Formula & Symmetry & Case & Theory & Remark & Result & measured \\
\hline
C4Cl6Ge2O4Ru & P21/c & at p = 1 GPa & HSE06+D3 & - & maximum first-shell bond length around oxygen 1.132 Å; (V − V0)/V0 -9.213 % & - \\
MoSbF6 & P3 & - & DFT-HSE06 & not the ground state; doubtful: it includes the strain energy of another functional's geometry & relative energy E_rel (reference: R-3 ordering) 1.784 meV/atom & - \\
Rh3Cd2In & P4/mmm & - & DFT-PBEsol & - & electronic DOS in a window of about ±0.2 eV centered on the Fermi energy 0.474 states/eV per atom; Hill shear modulus 66.72 GPa; Hill-averaged Young's modulus 176.6 GPa; elastic tensor component C11 214.5 GPa; elastic tensor component C12 144.7 GPa; elastic tensor component C13 142.9 GPa & - \\
C8H5FN2O6 & P-1 & - & rVV10 & without LO-TO splitting & maximum zone-center phonon frequency (no LO-TO splitting) 3145 cm^-1 & - \\
In3Au3Ni4 & P2/m & - & HISS & - & theoretical energy gap 0.00 eV & - \\
chalcopyrite ZnGeAs2 & I-42d & +3% biaxial strain in the (100) plane & DFT-HSE06 & - & cell parameter along the c axis 11.54 Å; mass per unit volume 5.096 g/cm^3; mean NN distance 2.472 Å; min. As–1NN distance 2.461 Å; maximum first-shell bond length around arsenic 2.497 Å; relative change in the (100) interplanar spacing -2.688 % & unstrained ZnGeAs2 (chalcopyrite, I-42d): a = 5.672, c = 11.153 Å (298 K), density 5.32 g/cm³ \\
CuKRbP & P21/m & - & TASK & - & electron effective mass 0.48 m₀ & - \\
WCo6 & I4/mmm & - & PET-OMat-S (machine-learned potential) & - & elastic tensor component C44 147.0 GPa; isotropic Poisson ratio (VRH) 0.302; longitudinal wave velocity of the polycrystalline aggregate 5.521 km/s; speed of sound (shear waves, polycrystal) 2.942 km/s; elastic Debye temperature θD 432.2 K & - \\
WTi2Zr & P4/mmm & - & DFT-PBEsol & - & reflectance R at λ = 589 nm 59.31 %; 589 nm extinction coefficient 3.672; n(193 nm) 0.853; 193 nm extinction coefficient 2.316 & - \\
Ga3Ru2Mg2 & C2/m & - & PBEsol+DMFT & - & maximum long-time d-shell magnetic moment in the paramagnetic phase 0.138 Bohr magnetons; highest instantaneous on-site magnetic moment of the d electrons 1.389 Bohr magnetons; effective mass enhancement 1.164 & - \\
Pb2Hf2ZrO8 & C2/m & - & TASK & - & theoretical minimum direct band gap 4.864 eV & - \\
GaZnTiMg & Pmmm & - & vdW-DF-C09 & - & speed of sound (shear waves, polycrystal) 3.447 km/s; elastic Debye temperature θD 452.3 K & - \\
Bi2Zn & P-3m1 & +1.8% shear, axes [1-100] and [0001] & OFR2 & - & avg. Fermi velocity vF 6.966 10⁵ m/s & - \\
B2 RuTi & - & uniaxial strain ε = +0.75% along [111] & DFT-r2SCAN & - & V/N 14.5 A^3/atom & unstrained RuTi (Pm-3m): volume 14.42 Å³/atom (diffraction) \\
zirconium monosilicide (ZrSi) & Cmmm & - & DFT-r2SCAN & - & mass per unit volume 5.417 g/cm^3; mean NN distance 2.729 Å; a-axis lattice constant 3.920 Å; unit-cell edge length b 4.914 Å; cell parameter along the c axis 3.797 Å; mean bond length between the Zr site and its 12 nearest neighbours 2.992 Å & ZrSi (orthorhombic): density 5.66 g/cm³ \\
Cs6O2ClBr & Cmmm & - & DFT-HSE06 & - & theoretical minimum direct band gap 1.710 eV & - \\
Tl2SeCl4Br2 & I4/mmm & - & DFT-HSE06 & - & theoretical energy gap 2.88 eV & - \\
NiCo2Ru & Cm & - & OFR2 & - & magnetization M 0.88 μB/atom & - \\
Al6SbAs5 & R3 & - & DFT-HSE06 & - & formation energy from the elements -0.56 eV per atom & - \\
Al3Cu3Zr2Sc & Amm2 & - & PBEsol+SOC & - & formation energy from the elements -0.46 eV per atom & - \\
ZnHgSeTe & Pmn21 & uniaxial strain ε = -1% along [100] & DFT-r2SCAN & - & electronic DOS in a window of about ±0.2 eV centered on the Fermi energy 0.017 states/eV per atom; E_strain 0.447 meV/atom; uniaxial stress (tension positive) -0.479 GPa & - \\
CuScSSe & C2/m & - & DFT-r2SCAN & - & hole effective mass (harmonic mean over directions) 0.370 m₀ & - \\
MoAl6O12 & R-3 & - & DFT-PBEsol & doubtful & hole effective mass (harmonic mean over directions) 0.992 m₀ & - \\
MoReSe4 & - & sheet, -0.5% uniaxial strain along a shortest lattice vector & DFT-r2SCAN & - & a-axis lattice constant 3.245 Å; unit-cell edge length b 5.803 Å; mean NN distance 2.511 Å; thickness between the outermost atoms 3.519 Å; min. Se–1NN distance 2.492 Å; maximum first-shell bond length around selenium 2.600 Å & - \\
PtCo6Rh & P4/mmm & -1.5% (100) biaxial strain & PBEsol+DMFT & - & theoretical energy gap 0.00 eV & - \\
Au5Fe & Cmmm & - & DFT-PBEsol & not the ground state & mass per unit volume 17.68 g/cm^3; mean NN distance 2.802 Å; a-axis lattice constant 4.038 Å; unit-cell edge length b 12.28 Å; cell parameter along the c axis 3.941 Å; mean bond length between the Au site and its 12 nearest neighbours 2.851 Å & - \\
FeSrBa2S6 & I4/m & - & OFR2 & doubtful: it includes the strain energy of another functional's geometry & formation energy from the elements -1.29 eV per atom & - \\
C34H20F4O2 & P-1 & at p = 3 GPa & HISS & - & theoretical minimum direct band gap 1.669 eV & - \\
Cs2Ba2PAs & P4mm & - & DFT-PBEsol & - & strong optical absorption onset E_onset at 10 μm⁻¹ 1.845 eV; reflectance R at λ = 589 nm 35.89 %; n(589 nm) 3.746; 589 nm extinction coefficient 0.921; 193 nm extinction coefficient 1.089; lowest zone-center optical phonon frequency (negative if imaginary) 20.85 cm^-1 & - \\
Ta2OsIr2NiZn2 & C2 & - & DFT-r2SCAN & doubtful: it includes the strain energy of another functional's geometry & formation energy from the elements -0.42 eV per atom & - \\
GaNiHf4N2 & P-6m2 & - & PET-OMat-S (machine-learned potential) & - & V/N 15.0 A^3/atom & - \\
Ba2Cl3Br & P-3m1 & - & DFT-HSE06 & - & electron effective mass 0.44 m₀ & - \\